Calculated properties

## PdCoSi₂ (P2₁)
PBEsol results
atomic volume: 12.2 Å³/atom

## Pb₂CGe (Cm)
PBE results
first-shell ⟨d⟩ at the Pb site: 2.386 Å

## WC-type molybdenum mononitride
PBEsol results
atomic volume: 9.9 Å³/atom
lab value: MoN (P63mc): volume 10.01 Å³/atom (diffraction)

## Co2NiAl (I4/mmm)
PBE results
net spin moment: 0.78 μB per atom